Computed values

| formula | space group | system | functional | remark | result | expt. |
|---|---|---|---|---|---|---|
| CdTe | - | +4.5% shear, axes [001] and [110] | PET-OMat-S (machine-learned potential) | without LO-TO splitting | highest zone-center phonon 132 cm-1 | unstrained CdTe (F-43m): highest zone-centre phonon 141 cm⁻¹ (Raman scattering) |
| Hf₂C | P3̄m1, trigonal | - | DFT-r2SCAN | - | density of states within about 0.2 eV of the Fermi level 0.618 states/eV per atom; mean Fermi velocity 3.662 10⁵ m/s | - |
| GdPdZn₂Al | Imm2, orthorhombic | - | DFT-r2SCAN | - | longitudinal speed of sound in a polycrystal 4.103 km/s; transverse speed of sound in a polycrystal 1.841 km/s; elastic Debye temperature 234.0 K | - |
| Sr3Ca3GeO8 | C2/m | +3% biaxial strain in the (001) plane | rigid-ion Morse (force field) | - | energy relative to the unstrained cell 16.46 meV/atom; mean in-plane stress, positive in tension 5.261 GPa | - |
| hexagonal InFeO3 | P63/mmc | at 3 GPa | DFT-PBEsol | not the ground state; doubtful | lowest optical phonon at the zone centre (negative if imaginary) 82.37 cm⁻¹ | - |
| SrTiN2 | I-42d | - | optB88-vdW | - | elastic Debye temperature 319.3 K | - |
| ZnTl2SiP4 | I-42m | - | DFT-PBEsol | without LO-TO splitting | highest zone-center phonon 439 cm-1 | - |
| Li₂TlSbO₄ | I4̄2m, tetragonal | - | DFT (LDA) | - | hole mass (harmonic mean over directions) 1.282 m_e | - |
| MoFe₃Si₂ | P4/mmm, tetragonal | +1.6% axial strain in the [001] direction | MS-B86bl | - | volume 11.1 Å³/atom | - |
| Au₂AsPS₈ | C2, monoclinic | - | DFT-PBEsol | - | shear modulus (Hill average) 11.76 GPa; Young's modulus (Hill average) 29.50 GPa; Poisson's ratio (Hill average) 0.255; longitudinal speed of sound in a polycrystal 2.796 km/s; transverse speed of sound in a polycrystal 1.604 km/s | - |
| half-Heusler ScPdSb | F-43m | +0.5% biaxial strain in the (001) plane | PET-OMat-S (machine-learned potential) | - | volume 21.7 Å³/atom | - |
| BTaO₄ | F4̄3m, cubic | - | PET-OMat-S (machine-learned potential) | - | volume 18.7 Å³/atom | BTaO4 (I41/amd): volume 8.82 Å³/atom (diffraction) |
| Rb2AgCuTe2 | P-6m2 | on the lattice of K2AgCuTe2 | DFT-HSE06 | - | calculated smallest direct gap 1.521 eV | - |
| Ba₃SrGe₂S₈ | Pm, monoclinic | - | DFT-PBEsol | - | mean electronic relative permittivity 5.285; long-wavelength refractive index (mean over directions) 2.299 | - |
| Li6S2Se | I4/mmm | - | DFT-PBEsol | - | formation energy -1.31 eV/atom | - |
| ScSbO4 | P21/c | - | DFT-HSE06 | - | electron effective mass 0.46 m_e | - |